{"compound": "Ge3C", "space_group": "P-6m2", "method": "PBE", "bulk modulus [GPa]": 75}
{"compound": "zirconium diphosphide", "space_group": "P6/mmm, No. 191", "method": "PET-OMAD-S (machine-learned potential)", "volume [Å³ per atom]": 16, "observed": "ZrP2 (Pnma): volume = 16.69 Å³/atom (diffraction)"}
{"compound": "AsCuS2", "space_group": "P3m1, No. 156", "method": "WC", "elastic Debye temperature [K]": 339.2}
{"compound": "Ag3NiB2O6", "space_group": "P21/c, No. 14", "method": "PBE+U", "volume [Å³ per atom]": 12}